DFT results

Al3 As1 P1 Sb1 (space group P3m1, trigonal) by PET-OMAD-S+D3(BJ) (machine-learned potential) => volume per atom 23 Å3/atom
Pt2 Sn3 (space group P21/m, monoclinic), +1.5% biaxial strain in the (010) plane by r2SCAN meta-GGA => volume per atom 23 Å3/atom; vs experiment: unstrained Pt2 Sn3 (P63/mmc): volume = 21.08 Å³/atom (diffraction)
Ga1 Na1 S2 (space group I-42d, tetragonal), on the lattice of AgGaS2 by DFT (PBEsol) => elastic stiffness coefficient c11 82.26 GPa, elastic stiffness coefficient c12 69.15 GPa, elastic stiffness coefficient c13 66.23 GPa, elastic stiffness coefficient c33 71.02 GPa, elastic stiffness coefficient c44 -35.08 GPa
Fe3Si (space group Fm-3m), -4.5% uniaxial strain along [111], other dimensions held by r2SCAN meta-GGA => electronic density of states near the Fermi level (within about 0.2 eV) 0.685 states/eV per atom, average electron speed at the Fermi level 4.039 10⁵ m/s, near-EF spin polarization -31.54 %, maximum atom-resolved spin moment 2.629 Bohr magnetons; vs experiment: unstrained Fe3Si (Fm-3m): ordered moment = 1.2 μB (for Fe)
Fe1 Ir1 Ni1 V1 (space group Pmmm, orthorhombic), -1% biaxial strain in the (001) plane by MACE-MPA-0 (machine-learned potential) => volume per atom 12 Å3/atom
Al1 Ga1 In4 N6 (space group P3, trigonal) by AM05 => volume per atom 14 Å3/atom
hexagonal tantalum diboride, +1.2% shear strain between [0001] and [11-20] by DFT (PBEsol) => electronic density of states near the Fermi level (within about 0.2 eV) 0.327 states/eV per atom, average electron speed at the Fermi level 8.868 10⁵ m/s, strain energy 0.986 meV/atom, shear stress component 2.831 GPa
Hf1 O4 Pb2 (space group I4/mmm, tetragonal) by HSE06 hybrid DFT => computed smallest direct gap 2.827 eV
B4 Co2 Mo1 (space group Immm, orthorhombic) by WC => electronic density of states near the Fermi level (within about 0.2 eV) 0.262 states/eV per atom
Au1 Co1 Ge1 Mn1 (space group F-43m, cubic) by r2SCAN meta-GGA (remark: doubtful: the cell is unstable against strain in DFT) => elastic stiffness coefficient c11 115.1 GPa, elastic stiffness coefficient c12 121.1 GPa, elastic stiffness coefficient c44 45.56 GPa
carbon diselenide (space group P42/mnm, tetragonal), started as P42/mnm by optB88-vdW => volume per atom 30 Å3/atom
In1 O4 Sc1 Zn1 (space group R3m, rhombohedral) by DFT-LDA => computed electronic band gap 1.8 eV